Simulation summary

KIn2CP (space group P4mm) was studied in LDA (remark: doubtful: it relaxed to a cell whose proportions differ from the given one's by over 8%), where its ΔE_f equals 0.51 eV/atom.
Within PBEsol, TiTaSi2 (space group R-3m) is found to have a volume per atom of 16.3 Å3/atom.
Within PBE, ordered Ge0.25Si0.75O2 (space group P3) (-2% biaxial strain in the (11-20) plane) is found to have an electron effective mass of 0.62 m_e.
Ba2ScTaO6 (space group P4/mmm) was studied in SevenNet-l3i5 (machine-learned potential), where its isotropic shear modulus μ (Hill approximation) equals 87.91 GPa, its polycrystalline Young's modulus (Hill) equals 218.3 GPa, its C11 equals 288.9 GPa, its C12 equals 86.75 GPa, its C13 equals 76.68 GPa and its C33 equals 219.9 GPa.
Within PBE+D3(BJ), ScSbSeTe2 (space group R3m) is found to have a calculated density of 5.997 g/cm^3, a mean nearest-neighbor separation of 2.861 angstrom, an a-axis length of 4.056 angstrom, a length of lattice vector c of 29.20 angstrom and an avg. NN distance at the Sc site (6 neighbors) of 2.829 angstrom.
In the lab, Ge3N4 (Fd-3m) shows a shear modulus of 188 GPa (laser ultrasonics). Within PBEsol, Ge3N4 (trigermanium tetranitride) (space group I-43d) is found to have an isotropic shear modulus μ (Hill approximation) of 100.7 GPa, a polycrystalline Young's modulus (Hill) of 256.7 GPa, a C11 of 263.4 GPa, a C12 of 153.2 GPa and a C44 of 150.6 GPa.
Within WC, Ga6As5Sb (space group Cm) is found to have a ΔE_f of -0.27 eV/atom.
In5P2AsN2 (space group Cm) was studied in HSEsol, where its theoretical bandgap energy equals 0.00 eV.
SrPdO2 (space group P4/mmm) was studied in PBEsol, where its volume per atom equals 13.9 Å3/atom.
Experiment gives NaNbO3 (rhombic, Pbcm) a formation enthalpy of -1325 kJ/mol, or -2.747 eV/atom (298 K). T1-phase sodium metaniobate (space group Cmcm) was studied in PBE, where its ΔE_f equals -2.51 eV/atom.
B1 titanium(IV) carbide (+3% biaxial strain in the (111) plane, other dimensions held) was studied in PBEsol, where its mean nearest-neighbor separation equals 2.190 angstrom, its minimum distance from Ti to its nearest neighbors equals 2.190 angstrom and its longest Ti–X distance (X = first-shell neighbor) equals 2.190 angstrom.
Within PBE+D3(BJ), ordered Ge0.5Sn0.5P0.5Sb0.5 (space group R3m) is found to have a calculated density of 4.808 g/cm^3, a mean nearest-neighbor separation of 2.601 angstrom, an a-axis length of 3.968 angstrom, a length of lattice vector c of 26.15 angstrom and an avg. NN distance at the Ge site (3 neighbors) of 2.531 angstrom.